PET-OMat-S (machine-learned potential) gives Rb2Li2SSe (P4mm) a mean phonon thermal conductivity κph at a temperature of 300 K of 1.307 W/(m·K), a phonon thermal conductivity κph in the plane normal to c at room temperature of 1.532 W/(m·K), a lattice contribution to the c-axis thermal conductivity at room temperature of 0.857 W/(m·K) and an average lattice thermal conductivity of the isotopically pure crystal at room temperature of 1.317 W/(m·K).
PET-OMat-S (machine-learned potential) predicts that ordered Ge0.5Si2.5N4 (F-43m) (uniaxial [111] strain of +0.8%) has a mean phonon thermal conductivity κph at a temperature of 300 K of 62.12 W/(m·K), a phonon thermal conductivity κph in the plane normal to c at room temperature of 62.20 W/(m·K), a lattice contribution to the c-axis thermal conductivity at room temperature of 61.95 W/(m·K) and an average lattice thermal conductivity of the isotopically pure crystal at room temperature of 66.13 W/(m·K).
r²SCAN predicts that rock-salt calcium telluride (Fm-3m) has a mean phonon thermal conductivity κph at a temperature of 300 K of 10.68 W/(m·K) and an average lattice thermal conductivity of the isotopically pure crystal at room temperature of 11.12 W/(m·K).
PET-OMat-S (machine-learned potential) predicts that ordered In0.4Al0.6N (R3m) has a mean phonon thermal conductivity κph at a temperature of 300 K of 66.56 W/(m·K), a phonon thermal conductivity κph in the plane normal to c at room temperature of 80.44 W/(m·K), a lattice contribution to the c-axis thermal conductivity at room temperature of 38.81 W/(m·K) and an average lattice thermal conductivity of the isotopically pure crystal at room temperature of 67.07 W/(m·K).
PBEsol gives SrCu2O2 (I4_1/amd) a mean phonon thermal conductivity κph at a temperature of 300 K of 2.239 W/(m·K), a phonon thermal conductivity κph in the plane normal to c at room temperature of 2.137 W/(m·K), a lattice contribution to the c-axis thermal conductivity at room temperature of 2.442 W/(m·K) and an average lattice thermal conductivity of the isotopically pure crystal at room temperature of 2.246 W/(m·K).
PET-OMat-S (machine-learned potential) gives Cd4STe3 (R3m) a mean phonon thermal conductivity κph at a temperature of 300 K of 2.984 W/(m·K), a phonon thermal conductivity κph in the plane normal to c at room temperature of 3.153 W/(m·K), a lattice contribution to the c-axis thermal conductivity at room temperature of 2.648 W/(m·K) and an average lattice thermal conductivity of the isotopically pure crystal at room temperature of 3.013 W/(m·K).
r²SCAN gives ordered NaBr0.5Cl0.5 (P4/nmm) ((4+4) SL) a mean phonon thermal conductivity κph at a temperature of 300 K of 2.136 W/(m·K), a phonon thermal conductivity κph in the plane normal to c at room temperature of 2.366 W/(m·K), a lattice contribution to the c-axis thermal conductivity at room temperature of 1.677 W/(m·K) and an average lattice thermal conductivity of the isotopically pure crystal at room temperature of 2.148 W/(m·K).
PET-OMAD-S (machine-learned potential) predicts that Ruddlesden-Popper Ba2SnO4 (I4/mmm) has a mean phonon thermal conductivity κph at a temperature of 300 K of 4.452 W/(m·K), a phonon thermal conductivity κph in the plane normal to c at room temperature of 4.941 W/(m·K), a lattice contribution to the c-axis thermal conductivity at room temperature of 3.475 W/(m·K) and an average lattice thermal conductivity of the isotopically pure crystal at room temperature of 4.470 W/(m·K).
PET-OMAD-S (machine-learned potential) predicts that ordered CdSe0.25Te0.75 (Amm2) has a mean phonon thermal conductivity κph at a temperature of 300 K of 3.987 W/(m·K) and an average lattice thermal conductivity of the isotopically pure crystal at room temperature of 4.042 W/(m·K).
PET-OMAD-S+D3(BJ) (machine-learned potential) gives TiSi2C3 (P3m1) (under biaxial strain of +1% in the (10-10) plane) a mean phonon thermal conductivity κph at a temperature of 300 K of 117.1 W/(m·K), a phonon thermal conductivity κph in the plane normal to c at room temperature of 147.8 W/(m·K), a lattice contribution to the c-axis thermal conductivity at room temperature of 55.76 W/(m·K) and an average lattice thermal conductivity of the isotopically pure crystal at room temperature of 131.3 W/(m·K).
PBEsol gives GaAlN2 (R-3m) (at 1.5 GPa) (remark: doubtful) a mean phonon thermal conductivity κph at a temperature of 300 K of 19.34 W/(m·K), a phonon thermal conductivity κph in the plane normal to c at room temperature of 19.39 W/(m·K), a lattice contribution to the c-axis thermal conductivity at room temperature of 19.23 W/(m·K) and an average lattice thermal conductivity of the isotopically pure crystal at room temperature of 19.48 W/(m·K).
PET-OMat-S (machine-learned potential) gives magnesium orthosilicate (Mg2SiO4) (P-3m1) (under biaxial strain of +1.5% in the (0001) plane) a mean phonon thermal conductivity κph at a temperature of 300 K of 4.787 W/(m·K), a phonon thermal conductivity κph in the plane normal to c at room temperature of 3.029 W/(m·K), a lattice contribution to the c-axis thermal conductivity at room temperature of 8.302 W/(m·K) and an average lattice thermal conductivity of the isotopically pure crystal at room temperature of 4.853 W/(m·K). In experiments on unstrained Mg2SiO4 (forsterite, Pnma), the thermal conductivity is 3.3 W/(m K) (ceramic) and the thermal conductivity is 5.1 W/(m K) (average value).
PET-MAD-S 1.6 (machine-learned potential) predicts that Mg3SSe2 (Immm) (at 5 GPa) has a mean phonon thermal conductivity κph at a temperature of 300 K of 10.50 W/(m·K) and an average lattice thermal conductivity of the isotopically pure crystal at room temperature of 10.81 W/(m·K).
PET-OMat-S (machine-learned potential) predicts that GaAl2P2Sb (I-4m2) (P = 2 GPa) has a mean phonon thermal conductivity κph at a temperature of 300 K of 22.17 W/(m·K), a phonon thermal conductivity κph in the plane normal to c at room temperature of 26.12 W/(m·K) and an average lattice thermal conductivity of the isotopically pure crystal at room temperature of 22.68 W/(m·K).
PET-OMat-S (machine-learned potential) predicts that zircon-type lutetium phosphate (uniaxial [001] strain of -3%) has a mean phonon thermal conductivity κph at a temperature of 300 K of 13.11 W/(m·K), a phonon thermal conductivity κph in the plane normal to c at room temperature of 10.59 W/(m·K), a lattice contribution to the c-axis thermal conductivity at room temperature of 18.15 W/(m·K) and an average lattice thermal conductivity of the isotopically pure crystal at room temperature of 13.13 W/(m·K). In the lab, unstrained LuPO4 (I41/amd) shows a thermal conductivity of 11.97 W/(m K) (polycrystal, 98% dense, 293 K, from thermal diffusivity and specific heat).
PET-OMat-S (machine-learned potential) predicts that ordered Mg0.5Zn0.5S (P3m1) has a mean phonon thermal conductivity κph at a temperature of 300 K of 14.11 W/(m·K), a phonon thermal conductivity κph in the plane normal to c at room temperature of 14.85 W/(m·K), a lattice contribution to the c-axis thermal conductivity at room temperature of 12.61 W/(m·K) and an average lattice thermal conductivity of the isotopically pure crystal at room temperature of 14.65 W/(m·K).
r²SCAN predicts that CdAsP (I2_12_12_1) has a mean phonon thermal conductivity κph at a temperature of 300 K of 4.334 W/(m·K) and an average lattice thermal conductivity of the isotopically pure crystal at room temperature of 4.377 W/(m·K).
PET-OMat-S (machine-learned potential) gives SrBaSSe (R3m) a mean phonon thermal conductivity κph at a temperature of 300 K of 3.429 W/(m·K), a phonon thermal conductivity κph in the plane normal to c at room temperature of 3.323 W/(m·K), a lattice contribution to the c-axis thermal conductivity at room temperature of 3.641 W/(m·K) and an average lattice thermal conductivity of the isotopically pure crystal at room temperature of 3.462 W/(m·K).
r²SCAN gives NaNbO2 (P63/mmc) a mean phonon thermal conductivity κph at a temperature of 300 K of 29.23 W/(m·K), a phonon thermal conductivity κph in the plane normal to c at room temperature of 39.69 W/(m·K), a lattice contribution to the c-axis thermal conductivity at room temperature of 8.292 W/(m·K) and an average lattice thermal conductivity of the isotopically pure crystal at room temperature of 29.24 W/(m·K).
PET-MAD-S 1.6+D3(BJ) (machine-learned potential) gives Ga3Al4P7 (R3m) a mean phonon thermal conductivity κph at a temperature of 300 K of 46.62 W/(m·K), a phonon thermal conductivity κph in the plane normal to c at room temperature of 55.08 W/(m·K), a lattice contribution to the c-axis thermal conductivity at room temperature of 29.70 W/(m·K) and an average lattice thermal conductivity of the isotopically pure crystal at room temperature of 47.71 W/(m·K).
PET-OMAD-S (machine-learned potential) gives ordered Cd0.4Zn0.6Se (Imm2) a mean phonon thermal conductivity κph at a temperature of 300 K of 5.722 W/(m·K) and an average lattice thermal conductivity of the isotopically pure crystal at room temperature of 5.834 W/(m·K).
PET-OMat-S+D3(BJ) (machine-learned potential) predicts that HfTiSi2O8 (I-4m2) has a mean phonon thermal conductivity κph at a temperature of 300 K of 9.121 W/(m·K), a phonon thermal conductivity κph in the plane normal to c at room temperature of 8.993 W/(m·K), a lattice contribution to the c-axis thermal conductivity at room temperature of 9.377 W/(m·K) and an average lattice thermal conductivity of the isotopically pure crystal at room temperature of 9.172 W/(m·K).
PBEsol gives aluminum antimonide (AlSb) (F-43m) a mean phonon thermal conductivity κph at a temperature of 300 K of 41.45 W/(m·K) and an average lattice thermal conductivity of the isotopically pure crystal at room temperature of 42.38 W/(m·K). Experimentally, it has a thermal conductivity of 56 W/(m K) (300 K).
PET-MAD-S 1.6 (machine-learned potential) gives wurtzite aluminum arsenide (uniaxial [0001] strain of +1.2%) a mean phonon thermal conductivity κph at a temperature of 300 K of 86.75 W/(m·K), a phonon thermal conductivity κph in the plane normal to c at room temperature of 86.27 W/(m·K), a lattice contribution to the c-axis thermal conductivity at room temperature of 87.69 W/(m·K) and an average lattice thermal conductivity of the isotopically pure crystal at room temperature of 86.75 W/(m·K). In experiments on unstrained AlAs (F-43m), the thermal conductivity is 84 W/(m K) (bulk, approximate value) and the thermal conductivity is 0.8 W/(cm K) (300 K). In experiments on unstrained AlAs (sphalerite, F-43m), the thermal conductivity is 84 W/(m K) (300 K).